Calculated properties

- hexagonal Pr3Sm2Au4 (space group P63/mcm): r2SCAN ΔEf -0.71 eV/atom
- monoclinic Np2Zr3Si4 (space group P21): r2SCAN mass per unit volume 7.76 g/cc, formation energy with respect to competing phases 109 meV per atom, E_coh per atom 5.65 eV/atom, density of states at the Fermi energy 0.65 per eV per atom
- tetragonal Mn2Fe2Co (space group P4/nmm): r2SCAN maximum local moment m_max 3.35 μ_B, magnetization 0.00 T, spin polarization ratio at the Fermi energy (absolute value) 0.0 %, E(lowest non-FM order) − E(FM) -91.7 meV per magnetic atom
- Y2Rh3Ge (space group P63/mmc): r2SCAN magnetic moment per atom 0.00 μB per atom
- orthorhombic cesium chloride (space group Amm2): r2SCAN+rVV10 volume per atom 37.1 Å³/atom [experiment: CsCl (Pm-3m): volume 34.84 Å³/atom (diffraction)]
- trigonal Cs2Os2Mo6O27 (space group P-3): r2SCAN+U ΔEf -1.74 eV/atom
- orthorhombic InAlP2 (space group Pmc21): HSEsol magnetic moment per atom 0.00 μB per atom
- tetragonal CaP2N4 (space group I-4): HSE06 calculated Eg^dir 6.17 eV
- monoclinic Mo2TeBr5 (space group C2/m): r2SCAN+D4 mass per unit volume 5.20 g/cc, formation energy with respect to competing phases 51 meV per atom
- Tl4SnSe3 (space group I4/mcm): HSE06+D3 mass per unit volume 9.19 g/cc, formation energy with respect to competing phases 20 meV per atom [experiment: Tl4SnSe3 (tetragonal, P4/ncc): density 8.25 g/cm³ (experimental density)]
- cubic VCoGa8 (space group Pm-3m): r2SCAN, from the Fermi surface mean free-carrier plasma frequency ωpl 4.06 eV
- YAlWO6 (space group P312): r2SCAN incompressibility 171 GPa
- tetragonal MnRhSn (space group P4/nmm): r2SCAN mass per unit volume 8.41 g/cc, E_coh per atom 4.35 eV/atom, density of states at the Fermi energy 0.344 per eV per atom
- orthorhombic Tb2MgS4 (space group Cmc21): HSE06 (remark: 4f levels left out) calculated band gap 2.04 eV
- triclinic SiC2F5 (space group P-1): r2SCAN+rVV10 modulus of rigidity (G) 21 GPa, elastic modulus (E) 51 GPa
- tetragonal KAg2BaO4 (space group P4/mmm): r2SCAN magnetic moment per atom 0.00 μB per atom